Simulation summary

ordered Mg0.25Zn0.75Te (space group I-42m)
functional: DFT-r2SCAN
calculated least direct gap: 1.98 eV
observed: Mg0.25Zn0.75Te (alloy, F-43m): band gap = 2.4 eV (UV-vis-NIR transmittance)

Zr4GeN2 (space group Cmcm)
functional: DFT-r2SCAN
energy of formation: -1.42 eV per atom

MgBe2P2 (space group P-3m1)
functional: r²SCAN+rVV10
remark: or more
electrons' distance to the next band at their edge: 5.00 eV

In3PS3 (space group Pmn21)
functional: DFT-r2SCAN
net moment: 0.00 μB per atom